First-principles data

According to DFT-PBEsol, Mg4Pt2PdAg (R-3m) has a C33 of 202.4 GPa, a C44 of 26.38 GPa, an isotropic Poisson ratio (VRH) of 0.380, a longitudinal wave speed cL in a polycrystal of 3.999 km/s, a shear sound speed (polycrystalline) of 1.758 km/s and a Debye temperature from elastic constants of 235.0 K. At the PET-OMAD-S (machine-learned potential) level, Al1 Ga1 S1 Se1 Te1 (P1) shows a volume per atom of 25.9 A^3/atom. At the r2SCAN+D3(BJ) level, Au2AlBSe4 (I-4) (on the lattice of Ag2AlBSe4) shows a CBM effective mass of 0.09 m0. According to hybrid DFT (HSE06), rocksalt SnTe (-2.4% [001] uniaxial strain) has a volume per atom of 31.5 A^3/atom. When unstrained SnTe (Fm-3m) is measured, the volume is 31.45 Å³/atom (diffraction).